| Formula | Space group | System | Functional | Result | experiment |
|---|---|---|---|---|---|
| F1 Li1 O3 U1 | Pnma | - | hybrid DFT (HSE06) | calculated Eg 3.63 eV | - |
| Hf5Sb3As | P63/mcm | (10-12) surface | DFT (r2SCAN) | vacuum work function 3.72 eV | - |
| orthorhombic BaNi2P4 | - | (011) slab, spin-restricted | DFT (r2SCAN) | surface energy γ 0.88 J m⁻² | - |
| Be1 Cu11 In1 Mg2 Sn5 Te20 | I-4 | - | DFT (r2SCAN) | rigidity modulus 22 GPa; Young's modulus of elasticity 56 GPa | - |
| Cr1 P1 Pd1 | P-62m | - | DFT (PBEsol) | theoretical density 7.73 g/cm3; decomposition energy (negative if stable) 176 meV atom⁻¹; density of states at the Fermi level 0.37 per eV per atom | - |
| Hf3 Lu6 N10 | Cmc21 | - | DFT (r2SCAN) | formation energy -1.99 eV atom⁻¹ | - |
| MgCd2ZnS4 | I-42m | - | DFT (r2SCAN) | ε∞ (r2SCAN) 4.97 | - |
| Au11 Cu5 Pd2 Pt2 | P4/mmm | - | DFT (r2SCAN) | theoretical density 16.49 g/cm3; decomposition energy (negative if stable) 4 meV atom⁻¹; E_coh 3.90 eV atom⁻¹; density of states at the Fermi level 0.34 per eV per atom | - |
| Au8 Ge7 P9 | Pc | - | DFT (r2SCAN) | theoretical density 8.21 g/cm3; E_coh 3.68 eV atom⁻¹; density of states at the Fermi level 0.123 per eV per atom | - |
| F13 H15 O19 Zn16 | P1 | - | DFT (r2SCAN) | self-trapping energy of the hole polaron 1.42 eV; hole polaron level above the VBM 2.98 eV | - |
| Ba4 Pt2 Se1 | R-3m | - | r²SCAN+rVV10 | calculated Eg 0.00 eV | - |
| bismuth selenide iodide | P321 | - | rev-vdW-DF2 | sliding energy barrier 0.33 meV/Å²; sliding barrier ΔE_slide (larger value if there are two inequivalent gaps) 0.66 meV/Å² | - |
| Al1 Ge2 Mg2 P5 | P21 | - | DFT (r2SCAN) | incompressibility 75 GPa | - |
| CdZn3O4 | Pmn21 | (100) surface | DFT (r2SCAN) | surface energy γ 1.08 J m⁻² | - |
| tungsten dinitride | Pa-3 | - | DFT (r2SCAN) | volume per atom 10.3 Å^3/atom | WN2 (R-3m): volume = 13.18 Å³/atom (diffraction) |
| Li10 Lu10 O19 | C2 | - | DFT (r2SCAN) | theoretical density 7.37 g/cm3; decomposition energy (negative if stable) 27 meV atom⁻¹; E_coh 5.98 eV atom⁻¹ | - |